Calculated properties

formula	symmetry	theory	average volume per atom [Å3/atom]	experiment
NbSi2	Cmcm	DFT-HSE06	14.8	NbSi2 (P6222): volume 14.60 Å³/atom (diffraction)